We ran DFT (LDA) on MoVS4 (P-6m2) (remark: doubtful) and found that its average volume per atom is 16.3 Å³/atom.
When BiTiO<sub>3</sub> (Pm-3m, #221) (under 2 GPa pressure) is calculated with DFT (LDA), the density of states within about 0.2 eV of the Fermi energy is 0.444 states/eV per atom.
We ran SevenNet-0 (machine-learned potential) on InGaAlAs<sub>3</sub> (Cm, #8) and found that its Hill shear modulus is 23.35 GPa, its Young's modulus (Voigt–Reuss–Hill average) is 61.12 GPa, its Poisson's ratio ν<sub>H</sub> in the Hill approximation is 0.309, its empirically estimated Vickers hardness is 3.526 GPa, its longitudinal sound velocity v<sub>l</sub> (polycrystalline) is 4.225 km s⁻¹ and its polycrystalline shear wave velocity is 2.222 km s⁻¹.
When Ga<sub>3</sub>Te<sub>2</sub>S (P-3m1, #164) is calculated with SevenNet-l3i5 (machine-learned potential), the B<sub>0</sub> is 45 GPa.
When Li<sub>2</sub>AgBr<sub>3</sub> (C2/m, #12) is calculated with DFT-PBEsol, the electron effective mass is 0.31 m₀.
When ScGe<sub>2</sub>SbTe<sub>5</sub> (P3m1, #156) is calculated with GLLB-SC, the computed band gap is 0.78 eV.
We ran MACE-MPA-0 (machine-learned potential) on GeHf<sub>2</sub>N<sub>4</sub> (Pm, #6) and found that its average volume per atom is 15.0 Å³/atom.
We ran DFT-PBE on TaCu (P-6m2) and found that its formation energy per atom is 0.26 eV/atom.
When AgPbF<sub>6</sub> (P-1, #2) is calculated with DFT-PBE, the density of states within about 0.2 eV of the Fermi energy is 0.504 states/eV per atom.
When Cs2PdC2 (P-3m1) (at 2 GPa) is calculated with DFT-PBE, the computed smallest direct gap is 1.818 eV.
We ran HSE03 on Mo4S3Te5 (Cm) and found that its computed smallest direct gap is 1.108 eV.
When TaInB<sub>4</sub> (Pmmm, #47) is calculated with MACE-MPA-0 (machine-learned potential), the minimum optical phonon frequency ω<sub>min</sub> at the Γ point (imaginary modes negative) is -160.6 cm⁻¹.
When Zn4SSe2Te (P3m1) is calculated with PBE+D3(BJ), the average volume per atom is 23.2 Å³/atom.
When Cu<sub>2</sub>ZnZrS<sub>4</sub> (I-42m, #121) is calculated with DFT (LDA), the average volume per atom is 18.9 Å³/atom.
When tantala (I4/mmm, #139) is calculated with DFT (LDA), the formation energy per atom is -3.09 eV/atom. When Ta2O5 (phase not stated) is measured, the formation enthalpy is -2047 kJ/mol (298 K).
When a sheet of Pt4Se3S3Te2 is calculated with PBE+D3(BJ) (remark: doubtful), the EA is 4.65 eV.
We ran PBE+U on Mn<sub>2</sub>GeO<sub>5</sub> (Cmc2<sub>1</sub>, #36) and found that its a-axis lattice constant is 14.31 angstrom, its unit-cell edge length b is 4.842 angstrom and its c is 5.045 angstrom.
When In<sub>2</sub>AlP<sub>3</sub> (P3m1, #156) is calculated with DFT (LDA), the average volume per atom is 23.2 Å³/atom.
When NaCu<sub>4</sub>S<sub>3</sub> (P4/mmm, #123) is calculated with DFT-r2SCAN, the average volume per atom is 16.2 Å³/atom.
We ran DFT-PBEsol on rock-salt titanium mononitride (Fm-3m, #225) ((110) plane strained biaxially by +1%) and found that its density of states within about 0.2 eV of the Fermi energy is 0.412 states/eV per atom, its average Fermi velocity is 7.179 10⁵ m/s, its strain energy is 3.126 meV/atom and its direction-averaged in-plane stress σ<sub>ip</sub> (positive for tension) is 6.050 GPa.
When ZrSi<sub>7</sub>C<sub>8</sub> (R3m, #160) is calculated with SevenNet-l3i5 (machine-learned potential), the elastic stiffness constant C<sub>44</sub> is 13.10 GPa and the Poisson's ratio ν<sub>H</sub> in the Hill approximation is 0.365.
When VW<sub>3</sub> (Cmmm, #65) ((010) plane strained biaxially by +0.8%) is calculated with DFT-r2SCAN (remark: without LO-TO splitting), the highest phonon wavenumber at q = 0 (without LO–TO splitting) is 265 cm⁻¹.
We ran PET-MAD-S 1.6 (machine-learned potential) on Sn<sub>2</sub>SiGeO<sub>8</sub> (Immm, #71) ((001) plane strained biaxially by -2.25%) and found that its strain energy is 25.03 meV/atom and its direction-averaged in-plane stress σ<sub>ip</sub> (positive for tension) is -18.21 GPa.
We ran DFT-PBEsol on FePt<sub>2</sub>Ni<sub>3</sub> (P4/mmm, #123) ((001) plane strained biaxially by -2%) and found that its average volume per atom is 12.1 Å³/atom.
We ran PBE+D3(BJ) on wurtzite cadmium telluride (remark: doubtful) and found that its direction-averaged optical dielectric constant is 8.922 and its static refractive index n(0) averaged over directions is 2.987. In the lab, CdTe (F-43m) shows an electronic permittivity of 7.2 (optical dielectric constant) and a refractive index of 2.75 (below the absorption edge).
We ran rSCAN on InGa<sub>2</sub>Al<sub>2</sub>N<sub>5</sub> (R3m, #160) ((11-20) plane strained biaxially by -1.6%) and found that its computed band gap is 1.42 eV.
We ran revPBE on cubic BaZrO3 (Pm-3m) and found that its computed smallest direct gap is 3.406 eV. In experiments on it, the smallest direct gap is 4.86 eV (cubic perovskite, UV-visible transmittance).
We ran DFT-r2SCAN on Cs<sub>3</sub>NaFe<sub>2</sub>F<sub>8</sub> (C2, #5) and found that its largest single-site spin moment (m<sub>max</sub>) is 3.660 Bohr magnetons.
When zinc-blende ZnSe (F-43m) (-1% biaxial strain in the (111) plane) is calculated with DFT-PBE (remark: without LO-TO splitting), the highest phonon wavenumber at q = 0 (without LO–TO splitting) is 201 cm⁻¹. In the lab, unstrained ZnSe (zincblende, F-43m) shows a highest zone-centre phonon of 207 cm⁻¹ (Raman scattering).
When Co<sub>5</sub>Pd<sub>3</sub> (C2/m, #12) is calculated with DFT-PBEsol, the formation energy per atom is 0.09 eV/atom.
We ran MACE-MPA-0 (machine-learned potential) on SrCdRuO<sub>4</sub> (I4mm, #107) and found that its formation energy per atom is -1.55 eV/atom.
When Al2NbSbO8 (Cm) is calculated with DFT-PBEsol (remark: without LO-TO splitting), the highest phonon wavenumber at q = 0 (without LO–TO splitting) is 927 cm⁻¹.